DFT results

1T-PdTe2, substitutional Ge impurity at the Pd site, 1/9 substitution
functional: HSE12s
remark: doubtful
density of states within about 0.4 eV of the Fermi level: 0.357 states/eV per atom

Hf3Sb (I-4)
functional: DFT-r2SCAN
density of states within about 0.4 eV of the Fermi level: 0.611 states/eV per atom

RhPt3Pd3 (R-3), neutral Pd-on-Pt antisite, 28-atom cell
functional: r²SCAN+SOC
density of states within about 0.4 eV of the Fermi level: 1.497 states/eV per atom

Sr2PtNi3Sb4 (P-4m2)
functional: DFT-HSE06
density of states within about 0.4 eV of the Fermi level: 0.426 states/eV per atom

monteponite (CdO)
functional: WC
density of states within about 0.4 eV of the Fermi level: 0.273 states/eV per atom

Sc2In4TeS7 (Pm)
functional: GAM
density of states within about 0.4 eV of the Fermi level: 0.456 states/eV per atom

Ag6InAl (P4/mmm)
functional: DFT-PBEsol
density of states within about 0.4 eV of the Fermi level: 0.309 states/eV per atom

Sc2CrIr5B2 (P4/mbm), substitutional vanadium impurity at the Cr site, 1/4 substitution
functional: N12
density of states within about 0.4 eV of the Fermi level: 0.505 states/eV per atom
spin polarisation near the Fermi level: 43.74 %
largest spin moment on one atom: 2.529 μB

Zr2NiAsP (P63/mmc)
functional: DFT-HSE06
density of states within about 0.4 eV of the Fermi level: 0.191 states/eV per atom

W2N3 (Cm), neutral N vacancy (site 2 of 4), 30-atom cell
functional: r²SCAN+SOC
density of states within about 0.4 eV of the Fermi level: 0.190 states/eV per atom

Mg2ScAu4Al (R-3m), neutral Al vacancy, 32-site supercell
functional: DFT-PBEsol
density of states within about 0.4 eV of the Fermi level: 0.422 states/eV per atom

Ti5Sn3 (P63/mcm), substitutional Zr impurity at the Ti site (15-fold site), 1/20 substitution
functional: DFT-PBEsol
density of states within about 0.4 eV of the Fermi level: 0.901 states/eV per atom

Mg2ZrFeRh4 (P4/mmm), substitutional Cu impurity at the Mg site (site 1 of 2), 1/8 substitution
functional: r²SCAN+rVV10
density of states within about 0.4 eV of the Fermi level: 0.359 states/eV per atom
spin polarisation near the Fermi level: -8.97 %
net spin moment of the cell: 17.34 μB
largest spin moment on one atom: 3.495 μB

B2 FeAl
functional: DFT-r2SCAN
density of states within about 0.4 eV of the Fermi level: 1.035 states/eV per atom
spin polarisation near the Fermi level: -79.29 %
largest spin moment on one atom: 0.871 μB
observed: ordered moment = 0 μB (for Fe)

TaWCN (P-6m2), neutral W vacancy (next to 6 C), 32-site supercell
functional: DFT (LDA)
density of states within about 0.4 eV of the Fermi level: 0.256 states/eV per atom

Nb6AlGa (Pm-3)
functional: DFT-r2SCAN
density of states within about 0.4 eV of the Fermi level: 1.190 states/eV per atom
energy of mixing from Nb3Al and Nb3Ga in the Pm-3n structure: -4.077 meV/atom

RuAu2O5 (I4mm)
functional: r²SCAN+D3(BJ)
density of states within about 0.4 eV of the Fermi level: 0.228 states/eV per atom

IrRh (Pmmn), neutral Ir vacancy, 32-site supercell
functional: DFT (LDA)
density of states within about 0.4 eV of the Fermi level: 1.156 states/eV per atom

TaNbCN (P3m1), substitutional B impurity at the C site, 1/9 substitution
functional: DFT-r2SCAN
density of states within about 0.4 eV of the Fermi level: 0.525 states/eV per atom

CsKIn2Pb2 (P4mm), substitutional Ca impurity at the K site, 1/4 substitution
functional: r²SCAN+SOC
remark: doubtful
density of states within about 0.4 eV of the Fermi level: 0.218 states/eV per atom

Sc3AlN2 (P63/mmc), substitutional As impurity at the N site, 1/16 substitution
functional: DFT (LDA)
density of states within about 0.4 eV of the Fermi level: 0.401 states/eV per atom

YbAu2 (I4/mmm), substitutional Ta impurity at the Yb site, 1/9 substitution
functional: DFT-PBEsol
density of states within about 0.4 eV of the Fermi level: 4.788 states/eV per atom

ZrWTi3C5 (R3m), Lu substituting for Zr, 1 in 4
functional: DFT-PBEsol
density of states within about 0.4 eV of the Fermi level: 0.260 states/eV per atom

Nb3Ru5Co2Ag2 (Pm), neutral Nb-on-Co antisite (next to 1 Co, 4 Nb and 7 Ru), 24-atom cell
functional: DFT-r2SCAN
density of states within about 0.4 eV of the Fermi level: 0.689 states/eV per atom
spin polarisation near the Fermi level: -10.47 %
net spin moment of the cell: 4.519 μB
largest spin moment on one atom: 1.739 μB